rubidium metatitanate (I4mm)
functional: r2SCAN, of the electrons alone, at long wavelengths
refractive index: 1.885
double refraction: 0.247

AcGaO₃ (R3̄c)
functional: r2SCAN, of the electrons alone, at long wavelengths
refractive index: 2.119
double refraction: 0.011

CsInO₂ (I4̄2d)
functional: r2SCAN, of the electrons alone, at long wavelengths
refractive index: 1.879
double refraction: 0.043

cesium tetrafluoroborate (F4̄3m)
functional: r2SCAN, of the electrons alone, at long wavelengths
refractive index: 1.351
double refraction: 0.000
lab value: CsBF4 (orthorhombic, Pnma): refractive index 1.36 (at 589 nm, approximate, same for all three axes)

baddeleyite-type lutetium oxyfluoride
functional: r2SCAN, of the electrons alone, at long wavelengths
refractive index: 1.772
double refraction: 0.118

CuAlCl4 (P-42c)
functional: r2SCAN, of the electrons alone, at long wavelengths
refractive index: 1.708
double refraction: 0.039

Cs₂PoSeS (Imm2)
functional: PBEsol, of the electrons alone, at long wavelengths
refractive index: 2.614
double refraction: 1.109

Pb₂CdF₆ (P3̄m1)
functional: r2SCAN, of the electrons alone, at long wavelengths
refractive index: 1.748
double refraction: 0.006
lab value: Pb2CdF6 (alloy, Fm-3m): refractive index 1.7049 (at 632.8 nm, 293 K, prism refractometer)

NaZnVO4 (I-4)
functional: r2SCAN, of the electrons alone, at long wavelengths
refractive index: 1.750
double refraction: 0.050

CaZn₂P₂ (P3̄m1)
functional: r2SCAN, of the electrons alone, at long wavelengths
refractive index: 3.107
double refraction: 0.066

K₂Pb₂O₃ (R32)
functional: r2SCAN, of the electrons alone, at long wavelengths
refractive index: 2.095
double refraction: 0.150

UO₂(SO₃) (P2₁/m)
functional: r2SCAN, of the electrons alone, at long wavelengths
refractive index: 1.782
double refraction: 0.244